DFT results

SnZnSe$_{2}$ [R3m, #160], nanosheet, 2 layers thick; DFT-LDA (remark: doubtful); E$_{vac}$ − E$_{VBM}$ 4.83 eV
zirconium triselenide (ZrSe$_{3}$) [P2$_{1}$/m, #11]; DFT (PBE); computed VBM–CBM gap 0.00 eV [experimental value: band gap 1.1 eV (single crystal, 295 K, optical absorption)]
wurtzite indium phosphide [P6$_{3}$mc, #186], (11$\bar{2}$0) face, 8.4 Å thin film; HSE06@PBE; E$_{vac}$ − E$_{VBM}$ 5.77 eV [experimental value: InP (F-43m): ionisation energy 5.85 eV]
ordered Ge$_{0.75}$Si$_{0.25}$O$_{2}$ [P2/m, #10]; r2SCAN meta-GGA; average volume per atom 8.9 A^3/atom
δ-tungsten mononitride [P$\bar{6}$m2, #187], (11$\bar{2}$0) face, 14.2 Å thin film; DFT (PBEsol); E$_{surf}$ 2.07 J/m^2
ordered W$_{0.5}$Mo$_{0.5}$O$_{3}$ [Pm, #6]; rVV10; unit cell dimension a 3.875 Å; b lattice parameter 3.746 Å; lattice parameter c 7.291 Å; mass density 6.062 g/cm³; ⟨d$_{NN}$⟩ 1.791 Å; angle β between the conventional lattice vectors a and c 103.4 deg
TiAu$_{2}$, (001)-oriented slab, thickness ≈ 13 Å, Hg substituted for the outermost Au; LDA (VWN); DOS within ~0.2 eV of E$_{F}$ 0.909 states/eV per atom; maximum local spin moment 0.307 Bohr magnetons
Al$_{6}$GaBP$_{8}$ [F$\bar{4}$3m, #216]; GFN1-xTB (tight binding); Voigt–Reuss–Hill shear modulus 37.38 GPa; Hill Young's modulus E$_{H}$ 96.47 GPa; frequency of the highest optical mode at Γ in the computed cell 426.3 cm^-1; Al$_{3}$GaP$_{4}$–Al$_{3}$BP$_{4}$ mixing energy (P$\bar{4}$3m endmembers as reference) 19.93 meV atom⁻¹; ν$_{VRH}$ 0.290; empirically predicted hardness H$_{V}$ 5.645 GPa
α-quartz GeO2 [P3121], (0001) surface, 9.5 Å film; PBE+D3(BJ); E$_{vac}$ − E$_{VBM}$ 8.05 eV
lithium thiogallate (LiGaS$_{2}$) [P$\bar{3}$m1, #164], (10$\bar{1}$0) face, 9.2 Å thin film; DFT (PBEsol); computed VBM–CBM gap 1.51 eV [experimental value: LiGaS2 (Pna21): optical gap 4.02 eV (at 80 K, from a Tauc plot of absorption, on a single crystal)]
B$_{2}$NP [P3m1, #156]; DFT (PBE); average volume per atom 8.9 A^3/atom
ordered PbS$_{0.5}$Se$_{0.5}$ [R$\bar{3}$m, #166], neutral sulfur monovacancy, 28-atom supercell, elemental reference states; DFT (PBE); E$_{form}$ 2.05 eV